Calculated properties

GGA-PBEsol gives Cs₄CuBr₃ (Cmmm) (remark: doubtful) a hole effective mass (harmonic mean over directions) of 1.915 m_e. r²SCAN predicts that PtGaGe (F4̄3m) (cell parameters taken from CoGaGe) has a density of states within about 0.2 eV of the Fermi energy of 0.285 states/eV per atom and a mean Fermi speed of 10.38 10⁵ m/s. MS1 predicts that rock salt InTe has an average volume per atom of 29.8 Å³ per atom. As measured, it has a volume of 29.22 Å³/atom (diffraction). GGA-PBEsol gives AlGa₂P₂Sb (Cm) ((100) in-plane biaxial strain of +1%) an energy difference ΔE with respect to the unstrained lattice of 2.105 meV/atom and an average in-plane normal stress (+ tensile, − compressive) of 1.484 GPa.